Calculated properties

[PBE0@PBE] BiTeI (P2₁/c, no. 14): calculated band gap = 2.18 eV [experiment: BiTeI (trigonal layered ambient-pressure phase, P3m1): band gap 0.38 eV]
[PBEsol] Nb8As3P5 (Cm), +1% biaxial strain in the (001) plane (remark: doubtful: the average over energy may be far from the value at the Fermi level itself, and can even change the other way): mean density of states in a window of roughly ±0.4 eV centred on E_F = 0.279 states/eV per atom
[LDA] Ti₅Mo₂C₃N₄ (Cm, no. 8) (remark: doubtful: it includes the strain energy of another functional's geometry): formation energy per atom = -1.33 eV atom⁻¹
[PBEsol] hafnium zirconium oxide HfZrO₄ (P-4m2, no. 115), -3% [001] uniaxial strain (remark: without LO-TO splitting): highest optical phonon frequency at Γ = 690 cm^-1
[PBE0] SnSi4C5 (I-4m2): calculated band gap = 2.64 eV
[EAM (force field)] intermetallic Mo₃Ni (Pm-3m, no. 221): bulk modulus = 106 GPa
[PET-MAD-S 1.6+D3(BJ) (machine-learned potential)] scandium gallium tungsten oxide Sc₃Ga₃WO₁₂ (R3, no. 146): lowest q = 0 optical phonon frequency ν_opt (minus sign if imaginary) = 103.3 cm^-1
[PBE] cesium copper molybdenum sulfide CsCuMoS₄ (F-43m, no. 216) (remark: doubtful: it includes the strain energy of another functional's geometry): formation energy per atom = -0.59 eV atom⁻¹
[optB88-vdW] niobium bromide NbBr₅ (I4/m, no. 87): effective mass of electrons = 0.99 mₑ
[PBEsol] cesium barium bromide Cs₄BaBr₆ (R-3c, no. 167), +1.2% [11-20] uniaxial strain (remark: doubtful): directionally averaged hole effective mass (harmonic mean) = 1.711 mₑ
[PBEsol] BiOF (Fddd): formation energy per atom = -1.85 eV atom⁻¹
[PBE] NiIn2 (P-3m1): mean density of states in a window of roughly ±0.2 eV centred on E_F = 0.637 states/eV per atom, average Fermi velocity = 5.899 10⁵ m/s
[r2SCAN] CaCu5-type LaCu₅ (P6/mmm, no. 191): average volume per atom = 15.6 A^3/atom
[r2SCAN] CuAlSb₄O₁₂ (P2/m, no. 10): net magnetization = 0.01 μB per atom
[PBEsol] wurtzite CdS (P63mc), +1% biaxial strain in the (0001) plane (remark: without LO-TO splitting): highest optical phonon frequency at Γ = 292 cm^-1 [experiment: CdS (F-43m): highest zone-centre phonon 246 cm⁻¹ (film, 4.1 nm, 100 K, in situ resonant Raman)]
[PBEsol] lanthanum cobalt oxide La₂CoO₄ (I4/mmm, no. 139), under biaxial strain of +2.4% in the (001) plane, other dimensions fixed: net magnetization = 0.26 μB per atom
[PBEsol] MgHgS2 (R3m), -1.2% biaxial strain in the (0001) plane: strain energy E_s = 2.130 meV atom⁻¹, mean in-plane stress σ_∥ (positive = tensile) = -1.187 GPa
[r2SCAN] intermetallic WPt₃ (I4/mmm, no. 139): mean density of states in a window of roughly ±0.2 eV centred on E_F = 0.647 states/eV per atom, average Fermi velocity = 4.506 10⁵ m/s
[LDA] Re₂SeTe₃ (P3m1, no. 156): mean density of states in a window of roughly ±0.2 eV centred on E_F = 1.035 states/eV per atom, maximum atom-resolved spin moment = 0.000 μB
[PBE] zinc telluride ZnTe (F-43m, no. 216), -3% [110] uniaxial strain (remark: doubtful): static ε_r = 11.9 [experiment: unstrained ZnTe (cubic, F-43m): static permittivity 10.4 (300 K)]
[LDA+SOC] GeSe (Cmcm, no. 63): calculated minimum direct energy gap = 0.584 eV [experiment: GeSe (Pnma): smallest direct gap 1.15 eV (single crystal, room-temperature absorption)]
[PBEsol] Zn₂SSe (P6₃mc, no. 186): lowest q = 0 optical phonon frequency ν_opt (minus sign if imaginary) = 39.43 cm^-1
[PBE] intermetallic ZrWNi (Imma, no. 74), collinear AFM, moments changing sign from one (001) plane to the next: net magnetization = 0.00 μB per atom
[PBEsol+D3(BJ)] Na₂H₆SnS₆, atomically thin sheet: effective mass of electrons = 0.98 mₑ